DFT results

Hg₃HfSe₂Br₆ (P2₁/c, no. 14) was studied in DFT-HSE06, where its average volume per atom equals 32 Å³ per atom.
Within DFT-HSE06, ZrAu₄ (I4/m, no. 87) (biaxially strained by -1% in the (001) plane) is found to have an average volume per atom of 18 Å³ per atom.
Within N12, CaMg3La2Ir4 (C222) is found to have an average volume per atom of 21 Å³ per atom.
PbZn₅S₄Te₂ (R3, no. 146) was studied in DFT-PBEsol, where its average volume per atom equals 24 Å³ per atom.
Measurements on La3CuGeS7 (P63) find a volume of 22.41 Å³/atom (296 K, diffraction). Within DFT-PBEsol, La₃CuGeS₇ (P6₃, no. 173) is found to have an average volume per atom of 22 Å³ per atom.
CaCoSb₂ (P4/nmm, no. 129) (under 6 GPa pressure) was studied in DFT-HSE06 (remark: doubtful), where its average volume per atom equals 22 Å³ per atom.
Within rev-vdW-DF2, SnSSe (Pmc2₁, no. 26) is found to have an average volume per atom of 25 Å³ per atom.
Within r2SCAN+D3(BJ), C₅H₅ClIP (P2₁/m, no. 11) is found to have an average volume per atom of 16 Å³ per atom.
Within PET-OMat-S (machine-learned potential), Ti₅Pd₂NiSi₈ (Pm, no. 6) (biaxially strained by +1% in the (001) plane) is found to have an average volume per atom of 15 Å³ per atom.
Within EAM (force field), TiWAl₆ (C2/m, no. 12) (+1% uniaxial strain parallel to [100]) (remark: doubtful: it relaxed to a cell whose proportions differ from the given one's by over 8%) is found to have an average volume per atom of 17 Å³ per atom.
Y₃NbO₇ (Cmcm, no. 63) (biaxially strained by +1.6% in the (001) plane) was studied in DFT-r2SCAN, where its average volume per atom equals 13 Å³ per atom.
Ta₄GaB (P4/mcc, no. 124) was studied in DFT (LDA), where its average volume per atom equals 15 Å³ per atom.
Within DFT-PBEsol, BaSrAg₂O₈ (P1, no. 1) is found to have an average volume per atom of 15 Å³ per atom.
Within DFT-r2SCAN, Ga₃AlPAs₃ (Pmm2, no. 25) is found to have an average volume per atom of 22 Å³ per atom.
Within DFT-PBEsol, VPtGa (Cmcm, no. 63) (-4.5% uniaxial strain parallel to [010]) is found to have an average volume per atom of 14 Å³ per atom.
Measurements on BaTiO3 (R3m) find a volume of 12.83 Å³/atom (diffraction). rhombohedral BaTiO₃ was studied in MS-B86bl, where its average volume per atom equals 13 Å³ per atom.
Within PET-OMat-S (machine-learned potential), Hf₂Co₂Au (P4/mbm, no. 127) is found to have an average volume per atom of 16 Å³ per atom.
NaCd₂InS₄ (Cm, no. 8) was studied in DFT (LDA), where its average volume per atom equals 25 Å³ per atom.
Within HISS, LaNiO2 (P4/mmm) is found to have an average volume per atom of 13 Å³ per atom.
Within GFN1-xTB (tight binding), Ti8Rh (I4/mmm) is found to have an average volume per atom of 17 Å³ per atom.
Co₅Ni (Cmmm, no. 65) (+1.6% uniaxial strain parallel to [100]) was studied in r2SCAN+rVV10, where its average volume per atom equals 11 Å³ per atom.
As measured, ZnTe (F-43m) has a volume of 28.08 Å³/atom (diffraction). Within PET-OMat-S (machine-learned potential), ZnTe (R3m, no. 160) is found to have an average volume per atom of 30 Å³ per atom.
YTiCu6 (Pmm2) was studied in DFT-r2SCAN, where its average volume per atom equals 14 Å³ per atom.
Within DFT-r2SCAN, Fr₂PdF₅ (P4/mmm, no. 123) (biaxially strained by +1% in the (001) plane) is found to have an average volume per atom of 24 Å³ per atom.